DFT results

1. Au2HgS3SiTe (Cm, no. 8), ε_biax = +1.5% in the (001) plane: B3PW91 strain-induced change in total energy 1.129 meV/atom, mean in-plane normal stress in the tension-positive convention 0.512 GPa
2. pyrite-type magnesium peroxide, -1.5% (001) biaxial strain, out-of-plane dimension fixed: optB88-vdW strain-induced change in total energy 3.881 meV/atom, mean in-plane normal stress in the tension-positive convention -5.106 GPa
3. Al8As3PSb4 (R3m, no. 160): MS0 (remark: doubtful: it includes the strain energy of another functional's geometry) E_form -0.4 eV per atom
4. MoNbPd (P4/nmm, no. 129), +2% (001) biaxial strain, out-of-plane dimension fixed: PBEsol+SOC electronic density of states near the Fermi level (within about 0.2 eV) 0.722 states/eV per atom
5. Ge7Si3 (Imm2, no. 44): vdW-DF3-opt2 directionally averaged hole effective mass (harmonic mean) 0.085 m_e
6. Cd2HgTe3 (Imm2): DD-r²SCANH calculated minimum direct band gap 1.068 eV
7. Ge2NbSi2Ta (Amm2, no. 38): PET-MAD-S 1.6 (machine-learned potential) G_VRH 132.2 GPa, VRH Young's modulus 305.9 GPa, Poisson's ratio (Voigt–Reuss–Hill average) 0.156, longitudinal wave speed cL in a polycrystal 6.142 km s⁻¹, speed of sound (shear waves, polycrystal) 3.920 km s⁻¹, Debye temperature from elastic wave velocities 516.8 K
8. Br2GaI (P-1, no. 2), under 6 GPa pressure: rVV10 calculated band-gap energy 1.8 eV
9. CdIn2SiAsP3 (Cm): PET-OMAD-S (machine-learned potential) speed of sound (shear waves, polycrystal) 2.620 km s⁻¹, Debye temperature from elastic wave velocities 302.8 K
10. bismuth selenide (P21/m, no. 11), ε_biax = -4.5% in the (100) plane: r²SCAN+SOC V/N 31 Å³ per atom; vs lab value: unstrained Bi2Se3 (R-3m): volume 28.38 Å³/atom (diffraction)
11. titanium disulfide (P42/mnm, no. 136): r2SCAN D_calc 3.158 g/cm^3, average nearest-neighbor distance 2.369 Å, a 5.865 Å, c 3.424 Å, average S-site bond length (3 nearest neighbors) 2.416 Å; vs lab value: TiS2 (P-3m1): density 3.22 g/cm³ (293 K)
12. AgMoNi2 (I-4m2, no. 119): HSE06 C13 158.3 GPa, C33 290.2 GPa, C44 65.35 GPa, Poisson's ratio (Voigt–Reuss–Hill average) 0.387
13. Cu4Mg4SbSn3 (P-43m, no. 215): PBEsol D_calc 5.918 g/cm^3, average nearest-neighbor distance 2.662 Å, a 6.151 Å, mean bond length at the Sn site for 4-fold coordination 2.665 Å, mean bond length at the Sb site for 4-fold coordination 2.660 Å
14. AgLa (Pm-3m): AM05 V/N 26 Å³ per atom; vs lab value: volume 26.58 Å³/atom (diffraction)
15. LiCuGa2Se3S (Cm): PET-OMat-S (machine-learned potential) E_form -0.7 eV per atom
16. CaSn2 (P21/m, no. 11): HISS V/N 28 Å³ per atom
17. AuS2 (Pa-3, no. 205): r2SCAN electronic density of states near the Fermi level (within about 0.4 eV) 0.412 states/eV per atom
18. Au5Cr (Cmmm, no. 65), ε_biax = -0.75% in the (001) plane: HSEsol magnetization M 0.0 μB/atom
19. B3 beryllium sulfide, ε_[001] = +2%, uniaxial: M06-SX calculated minimum direct band gap 7.109 eV, strain-induced change in total energy 2.214 meV/atom, longitudinal stress in uniaxial tension (+) or compression (−) 2.639 GPa
20. Ga5InN6 (P3m1, no. 156): PBEsol lowest ω_opt(Γ) (< 0 if imaginary) 61.14 cm^-1, directionally averaged lattice thermal conductivity κL at 300 K 89.43 W/m-K, lattice thermal conductivity κ⊥ (normal to c) at 300 K 110.2 W/m-K, directionally averaged lattice thermal conductivity at 300 K without isotope scattering 103.6 W/m-K
21. AgLi2LaP2 (P-3m1): PBEsol (remark: doubtful: the gap is so narrow that the bands may be inverted) electron band mass 0.09 m_e
22. n = 2 Ruddlesden–Popper Ba3Hf2S7: revTPSS electron band mass 0.25 m_e
23. Hf2Al (P-62m): r2SCAN (remark: without LO-TO splitting) highest optical phonon frequency at Γ 331 cm^-1
24. Sc2HfP2 (Immm): AM05 electronic density of states near the Fermi level (within about 0.2 eV) 0.590 states/eV per atom
25. AgCoIrNi (Pmm2, no. 25), ε_[010] = +0.5%, uniaxial: MS-PBEl magnetization M 0.8 μB/atom
26. KAgSe (P4/nmm), +5.4% shear strain between [001] and [110]: r2SCAN lowest ω_opt(Γ) (< 0 if imaginary) 41.25 cm^-1
27. Mg5Ag (R32): PBEsol ρλ along the c-axis 11.63 10⁻¹⁶ Ω m²
28. MoV (Fd-3m, no. 227): PBEsol V/N 14 Å³ per atom
29. CdMgO2 (R3m, no. 160): PET-OMat-S (machine-learned potential) lowest ω_opt(Γ) (< 0 if imaginary) 91.05 cm^-1, directionally averaged lattice thermal conductivity κL at 300 K 24.08 W/m-K, lattice thermal conductivity κ⊥ (normal to c) at 300 K 27.73 W/m-K, lattice thermal conductivity parallel to c (300 K) 16.78 W/m-K, directionally averaged lattice thermal conductivity at 300 K without isotope scattering 25.86 W/m-K
30. AlCoIrZr (F-43m, no. 216): PBEsol (remark: without LO-TO splitting) highest optical phonon frequency at Γ 287 cm^-1
31. AlN4Sc2Y (R-3m, no. 166), ε_biax = -0.8% in the (10-10) plane: PET-OMat-S (machine-learned potential) V/N 11 Å³ per atom
32. BaO8S2Sr (R-3, no. 148), with the lattice vectors of BaSrSe2O8: HSE06 calculated band-gap energy 7.3 eV